Simulation summary

When a 2D sheet of Pb$_2$ZnO$_2$Cl$_2$ [C2/m, no. 12] (1 layer) is calculated with vdW-DF-cx, the calculated smallest direct gap is 3.387 eV.
We ran HISS on InP [P42/mnm] and found that its calculated smallest direct gap is 1.883 eV. When InP (F-43m) is measured, the band gap is 1.35 eV (300 K).
We ran HSE06+D3 on a 2D sheet of TiS$_2$I$_2$ [C2/m, no. 12] (3 layers) and found that its calculated smallest direct gap is 1.828 eV.
When cotunnite HfO$_2$ is calculated with HISS+SOC, the calculated smallest direct gap is 5.790 eV. In the lab, HfO2 (monoclinic, P21/c) shows a smallest direct gap of 5.61 eV (powder, 300 K, diffuse reflectance).